crystal & symmetry & system & measured & functional & remark & result \\
\hline
α-Bi$_2$Mg$_3$ & P$\bar{3}$m1, #164 & - & - & DFT-r2SCAN & - & calculated smallest direct gap 0.359 eV \\
chalcopyrite MgSiAs$_2$ & - & (110) face, 4.2 Å slab & - & DFT-r2SCAN & - & electron affinity 4.22 eV \\
ordered Hg$_{0.8}$Zn$_{0.2}$Te & Imm2, #44 & (100) face, 6.7 Å slab & - & optB88-vdW & doubtful: it includes the strain energy of another functional's geometry & surface energy 0.31 J/m² \\
Sc$_2$AlGaO$_6$ (scandium aluminum gallium oxide) & R3, #146 & - & - & DFT (LDA) & doubtful & electron effective mass 0.65 electron masses \\
HInO$_2$ & Pmn2$_1$, #31 & (100) face, 9.9 Å slab & HInO2 (Pmn21): optical gap = 3.7 eV (at an unstated temperature, by diffuse reflectance, on a powder) & HSE06@PBE & - & calculated band gap 3.29 eV \\
TaSiC$_2$ & R3m, #160 & - & - & DFT-PBE & without LO-TO splitting & highest zone-center phonon 705 cm⁻¹ \\
ordered PbS$_{0.5}$Se$_{0.5}$ & R$\bar{3}$m, #166 & - & - & DFT-PBE & - & volume 28.5 Å³ per atom \\
Ba$_2$SrTi$_3$O$_9$ (barium strontium titanium oxide) & P4mm, #99 & neutral barium vacancy (VBa) (site 2 of 2), supercell of 30 atoms & - & DFT (LDA) & doubtful: the moment doesn't fit the electron count, so bands are partly filled on this k-mesh & net spin moment of the cell 1.218 μB; largest spin moment on one atom 0.068 μB \\
W2MoSi6 & Fmmm & neutral C interstitial, 27-atom cell & - & DFT-PBE & - & density of states within about 0.4 eV of the Fermi level 0.180 states/eV per atom \\
Ge$_5$C & I$\bar{4}$m2, #119 & (100) face, 5.6 Å layer with hydrogen surface passivation & - & DFT-PBEsol & - & calculated smallest direct gap 0.168 eV \\
MgCuAl2 & - & (001) film, about 7 Å thick, with Zn for the outermost Al & - & DFT-PBEsol & doubtful & density of states within about 0.2 eV of the Fermi level 0.346 states/eV per atom \\
NiCu & P-6m2 & (11-20) surface, 6.2 Å film & - & DFT-PBEsol & - & work function 4.65 eV \\